compound & symmetry & system & measured & method & result \\
\hline
CSi9 & Imm2, No. 44 & - & - & DFT-PBEsol & unit cell dimension a 3.666 Å; b-axis lattice constant 18.57 Å; cell length c 5.200 Å; theoretical density 2.484 g/cm^3; average nearest-neighbor distance ⟨dNN⟩ 2.174 Å; shortest nearest-neighbor distance 1.916 Å \\
GeHfO8Zr2 & Pm, No. 6 & - & - & DFT-PBEsol & unit cell dimension a 6.319 Å; b-axis lattice constant 3.925 Å; cell length c 9.367 Å \\
GeI2 & R-3m & - & - & rev-vdW-DF2 & unit cell dimension a 4.234 Å; cell length c 20.82 Å; theoretical density 5.030 g/cm^3; average nearest-neighbor distance ⟨dNN⟩ 3.018 Å; average layer-to-layer distance 6.941 Å \\
γ-CuI & - & Te_{I}, 1/16 substitution & - & DFT-PBE & unit cell dimension a 6.101 Å; average distance from the dopant site to its 4 nearest neighbors 2.502 Å; per-atom volume change ΔV/V0 -0.429 % \\
Al2TaTi & Amm2, No. 38 & - & - & DFT-PBEsol & unit cell dimension a 2.804 Å; b-axis lattice constant 5.604 Å; cell length c 24.60 Å \\
WVS4 & P-6m2 & I substituting for S (next to 3 W), 1 in 16 & - & PBE+D3(BJ) & unit cell dimension a 3.158 Å; cell length c 11.95 Å; average distance from the dopant site to its 3 nearest neighbors 2.741 Å; per-atom volume change ΔV/V0 1.624 % \\
Al5Ga & C2/m, No. 12 & - & - & DFT-PBEsol & unit cell dimension a 12.41 Å; b-axis lattice constant 2.912 Å; cell length c 5.612 Å \\
WMoO6 & P4/nmm & F substituting for O (next to 1 Mo), 1 in 24 & - & DFT-PBEsol & unit cell dimension a 5.316 Å; cell length c 7.829 Å; ⟨dNN⟩ at the dopant site 1.995 Å; per-atom volume change ΔV/V0 -0.798 % \\
K2HfF6 & C2/c & - & a = 6.592, b = 11.485, c = 6.91 Å (diffraction, on the paper's own axes), density 4.76 g/cm³ & DFT-PBEsol & unit cell dimension a 6.538 Å; b-axis lattice constant 11.40 Å; cell length c 6.868 Å; theoretical density 4.808 g/cm^3; average nearest-neighbor distance ⟨dNN⟩ 2.209 Å; conventional-cell β 90.43 ° \\
C2SiTi & P3m1, No. 156 & B_{C} (next to 3 Si and 1 Ti), 6.25% B-doped & - & DFT (r2SCAN) & unit cell dimension a 3.219 Å; cell length c 10.56 Å; average distance from the dopant site to its 4 nearest neighbors 2.030 Å; per-atom volume change ΔV/V0 1.261 % \\
rock-salt BaO & - & - & a = 5.53 Å (rock salt), density 6.02 g/cm³ (halite type) & DFT-PBE & unit cell dimension a 5.593 Å; theoretical density 5.822 g/cm^3; average nearest-neighbor distance ⟨dNN⟩ 2.796 Å; average distance from Ba to its 6 nearest neighbors 2.796 Å \\
CdO & P42/mnm, No. 136 & - & CdO (rock-salt, Fm-3m): density 8.15 g/cm³ & DFT-PBEsol & unit cell dimension a 6.118 Å; cell length c 3.640 Å; theoretical density 6.260 g/cm^3; average nearest-neighbor distance ⟨dNN⟩ 2.166 Å; shortest nearest-neighbor distance 2.166 Å \\
BiLi2NbO6 & R3, No. 146 & Ti_{Bi}, 1/4 substitution & - & DFT (LDA) & unit cell dimension a 5.238 Å; cell length c 13.91 Å; average distance from the dopant site to its 6 nearest neighbors 1.965 Å; per-atom volume change ΔV/V0 -2.488 % \\
ordered Sn0.375Si0.625 & Amm2, No. 38 & In_{Sn} (site 2 of 3), 1/12 substitution & - & DFT-PBEsol & unit cell dimension a 4.000 Å; b-axis lattice constant 8.347 Å; cell length c 11.88 Å; average distance from the dopant site to its 4 nearest neighbors 2.637 Å; per-atom volume change ΔV/V0 -0.440 % \\
ordered InP0.5Sb0.5 & P3m1, No. 156 & Hg_{In} (next to 1 P and 3 Sb), 1/18 substitution & - & DFT-PBEsol & unit cell dimension a 4.341 Å; cell length c 7.269 Å; average distance from the dopant site to its 4 nearest neighbors 2.683 Å; per-atom volume change ΔV/V0 -0.498 % \\
CdPbTe2 & R-3m, No. 166 & - & - & DFT-PBEsol & unit cell dimension a 4.406 Å; cell length c 21.47 Å; theoretical density 7.930 g/cm^3; average nearest-neighbor distance ⟨dNN⟩ 3.067 Å; shortest nearest-neighbor distance 3.021 Å \\
Br8CaCd2Sr & - & freestanding sheet & - & DFT-PBE & unit cell dimension a 4.247 Å; b-axis lattice constant 7.317 Å; average nearest-neighbor distance ⟨dNN⟩ 2.860 Å; out-of-plane distance between the outermost atoms 3.207 Å; average distance from Ca to its 6 nearest neighbors 2.923 Å; average distance from Sr to its 6 nearest neighbors 3.053 Å \\
HfSe6SnZr & P3m1, No. 156 & Te_{Se} (site 6 of 6), 1/24 substitution & - & PBE+D3(BJ) & unit cell dimension a 3.773 Å; cell length c 18.25 Å; average distance from the dopant site to its 3 nearest neighbors 2.873 Å; per-atom volume change ΔV/V0 0.916 % \\
ordered Mg0.4Zn0.6O & R3m, No. 160 & Ga_{Zn} (site 3 of 3), 16.7% Ga-doped & - & DFT-PBEsol & unit cell dimension a 3.249 Å; cell length c 39.54 Å; average distance from the dopant site to its 4 nearest neighbors 1.963 Å; per-atom volume change ΔV/V0 1.498 % \\
pyrite-type PdSe2 & - & - & - & rev-vdW-DF2 & unit cell dimension a 6.226 Å \\
β-Cl2Mg & P-3m1, No. 164 & - & a = 3.641, c = 5.927 Å (diffraction); Cl2Mg (R-3m): density 2.316 g/cm³ (293 K) & rVV10 & unit cell dimension a 3.657 Å; cell length c 5.786 Å; theoretical density 2.360 g/cm^3; average nearest-neighbor distance ⟨dNN⟩ 2.522 Å; average layer-to-layer distance 5.786 Å \\
Mo4GaS8 & F-43m & Mn substituting for Mo, 1 in 8 & - & DFT-PBE & unit cell dimension a 9.762 Å; average distance from the dopant site to its 9 nearest neighbors 2.517 Å; per-atom volume change ΔV/V0 -1.572 % \\
Al4As3Ga4Sb5 & P1, No. 1 & Sn_{Ga} (site 1 of 4), 1/8 substitution & - & DFT-PBE & unit cell dimension a 4.323 Å; b-axis lattice constant 7.408 Å; cell length c 14.70 Å; average distance from the dopant site to its 4 nearest neighbors 2.812 Å; per-atom volume change ΔV/V0 1.779 % \\
ordered Hf0.75Ti0.25C & Pmmm, No. 47 & Ta_{Ti}, 1/4 substitution & - & DFT-PBEsol & unit cell dimension a 3.215 Å; b-axis lattice constant 4.551 Å; cell length c 6.430 Å; average distance from the dopant site to its 6 nearest neighbors 2.247 Å; per-atom volume change ΔV/V0 0.371 % \\
GaSe & P-6m2 & As substituting for Se (site 2 of 2), under -0.75% of biaxial strain in the (0001) plane, 1 in 16 & - & PBE+D3(BJ) & unit cell dimension a 3.751 Å; cell length c 15.61 Å; average distance from the dopant site to its 3 nearest neighbors 2.412 Å; per-atom volume change ΔV/V0 -2.036 % \\
AlB4Zr & Pmmm, No. 47 & Ti_{Zr}, +1% biaxial strain in the (001) plane ({10-10} of the parent hexagonal lattice), 1 in 4 substituted & - & DFT-PBE & unit cell dimension a 3.143 Å; b-axis lattice constant 3.458 Å; cell length c 5.260 Å; average distance from the dopant site to its 12 nearest neighbors 2.464 Å; per-atom volume change ΔV/V0 -0.750 % \\
ZrAs2 & Pnma & - & a = 6.801, b = 3.688, c = 9.033 Å (orthorhombic PbCl2-type, Pnma setting, quoted from earlier crystallographic work, on the paper's own axes) & DFT-PBE & unit cell dimension a 6.853 Å; b-axis lattice constant 3.719 Å; cell length c 9.126 Å; theoretical density 6.884 g/cm^3; average nearest-neighbor distance ⟨dNN⟩ 2.742 Å; shortest nearest-neighbor distance 2.602 Å \\
ordered Si0.5Sn0.5 & R3m, No. 160 & Ga_{Si} (next to 3 Si and 1 Sn), 25% Ga-doped & - & DFT-PBEsol & unit cell dimension a 4.199 Å; cell length c 42.66 Å; average distance from the dopant site to its 4 nearest neighbors 2.530 Å; per-atom volume change ΔV/V0 1.286 % \\
CdPSbSn & R3m, No. 160 & - & - & DFT-PBE & unit cell dimension a 4.432 Å; cell length c 21.93 Å \\
In2PN & P-4m2 & Pb substituting for In, 1 in 16 & - & DFT-PBE & unit cell dimension a 3.907 Å; cell length c 5.522 Å; average distance from the dopant site to its 4 nearest neighbors 2.474 Å; per-atom volume change ΔV/V0 1.139 % \\
HfO4Si & Cmmm, No. 65 & Y_{Hf}, 1/4 substitution & - & DFT (r2SCAN) & unit cell dimension a 6.363 Å; b-axis lattice constant 6.596 Å; cell length c 2.970 Å; average distance from the dopant site to its 6 nearest neighbors 2.185 Å; per-atom volume change ΔV/V0 3.071 % \\
chalcopyrite CaGeN2 & - & Ga_{Ge}, 1/8 substitution & - & DFT-PBEsol & unit cell dimension a 5.446 Å; cell length c 7.008 Å; average distance from the dopant site to its 4 nearest neighbors 1.940 Å; per-atom volume change ΔV/V0 -0.139 % \\